rhombohedral Pb2ZrTiO6 (R3m)
functional: DFT-PBE
density ρ: 7.777 g/cc
average nearest-neighbor distance: 2.067 Å
unit-cell parameter a: 5.777 Å
unit-cell edge length c: 14.39 Å
closest interatomic contact involving lead: 2.472 Å

monoclinic ordered Ga0.2Al0.8Sb (Cm)
functional: DFT-PBEsol
formation energy from the elements: -0.1 eV per atom

cubic Au (Fm-3m)
functional: DFT-PBE
stiffness matrix element C44: 40.97 GPa
measured: C44 42.4 GPa (fcc, single crystal, 300 K)

hcp Cd, at 3 GPa
functional: DFT (LDA)
calculated energy gap: 0.0 eV
measured: Cd (P63/mmc) at ambient pressure: band gap 0 eV (a metal, no gap)

Y2TaNbO8 (C2)
functional: MACE-MPA-0 (machine-learned potential)
lowest optical-branch frequency at the BZ center (negative for an imaginary mode): 110.5 1/cm

Hf3ZrC2N2 (I4/mmm), -0.75% biaxial strain in the (001) plane
functional: DFT-PBEsol
electronic DOS in a window of about ±0.2 eV centered on the Fermi energy: 0.220 states/eV per atom
E(ε) − E(0): 2.912 meV atom⁻¹
half-trace of the in-plane stress tensor (compression negative): -5.143 GPa

trigonal Cd3P2 (P-3m1)
functional: DFT-PBEsol
lowest optical-branch frequency at the BZ center (negative for an imaginary mode): 70.13 1/cm

monoclinic ordered Sc0.375Al0.625N (Pm)
functional: SevenNet-0 (machine-learned potential)
formation energy from the elements: -1.5 eV per atom

tetragonal Li3Ag (I4/mmm)
functional: DFT-PBEsol
volume per atom: 16 Å3/atom

tetragonal Mo9PtNiCu (P4mm)
functional: DFT-PBE
remark: doubtful: it includes the strain energy of another functional's geometry
formation energy from the elements: 0.1 eV per atom

cubic Co3ZnN (Pm-3m)
functional: PET-OMat-S (machine-learned potential)
volume per atom: 10 Å3/atom

TiNiTe4 (P2/m)
functional: MACE-MPA-0 (machine-learned potential)
formation energy from the elements: -0.4 eV per atom

orthorhombic Al4PSb2As (Pmm2), at 8 GPa
functional: DFT-PBE
volume per atom: 23 Å3/atom

cubic K2TlScBr6 (Fm-3m)
functional: DFT-PBEsol
calculated Eg^dir: 2.670 eV

monoclinic ordered W0.5Mo1.5N (C2/m), +1% biaxial strain in the (010) plane
functional: DFT (r2SCAN)
unit-cell parameter a: 9.287 Å
cell parameter along the b axis: 4.214 Å
unit-cell edge length c: 8.488 Å
density ρ: 11.23 g/cc
average nearest-neighbor distance: 2.120 Å
shortest N nearest-neighbour distance: 2.113 Å

cubic Ag (Fm-3m)
functional: revPBE
volume per atom: 18 Å3/atom
measured: volume 17.06 Å³/atom (diffraction)